Simulation summary

* InN [F-43m]: DFT-r2SCAN modulus of rigidity 55 GPa, Young's modulus (Y) 145 GPa
* YNi2Al5 [Immm]: DFT-r2SCAN modulus of rigidity 68 GPa, Young's modulus (Y) 169 GPa
* GaAl2N3 [Cm]: r2SCAN+rVV10 modulus of rigidity 125 GPa, Young's modulus (Y) 313 GPa
* Zn4BeS5 [I-4m2]: DFT-r2SCAN modulus of rigidity 40 GPa, Young's modulus (Y) 103 GPa
* Y3AlO6 [Cmc2_1]: DFT-r2SCAN modulus of rigidity 71 GPa, Young's modulus (Y) 184 GPa
* YFe4Si2 [Pnnm]: DFT-r2SCAN modulus of rigidity 76 GPa, Young's modulus (Y) 192 GPa
* ZrNbAl6 [P4/mmm]: DFT-r2SCAN modulus of rigidity 105 GPa, Young's modulus (Y) 245 GPa
* Zr3AlN [Cmcm]: DFT-r2SCAN modulus of rigidity 97 GPa, Young's modulus (Y) 239 GPa
* HfZr [Pmma]: DFT-r2SCAN modulus of rigidity 52 GPa, Young's modulus (Y) 132 GPa
* Fe3Si [Fm-3m]: DFT-r2SCAN modulus of rigidity 49 GPa, Young's modulus (Y) 136 GPa [experiment: shear modulus 88 GPa (experimental value quoted from Rausch and Kayser), Young's modulus 203.07 GPa]
* Dion–Jacobson layered perovskite RbLaNb2O7 [P4/mmm]: DFT-r2SCAN modulus of rigidity 31 GPa, Young's modulus (Y) 83 GPa
* CaPt4Ga2 [P4_2/mnm]: DFT-r2SCAN modulus of rigidity 52 GPa, Young's modulus (Y) 142 GPa
* HfTiN2 [P4/mmm]: DFT-r2SCAN modulus of rigidity 182 GPa, Young's modulus (Y) 451 GPa
* Hf5Sb4 [I4/m]: DFT-r2SCAN modulus of rigidity 21 GPa, Young's modulus (Y) 56 GPa
* Tm2FeAl3 [P6_3/mmc]: DFT-r2SCAN modulus of rigidity 65 GPa, Young's modulus (Y) 156 GPa
* Y3Zr2N4 [C2/m]: DFT-r2SCAN modulus of rigidity 111 GPa, Young's modulus (Y) 270 GPa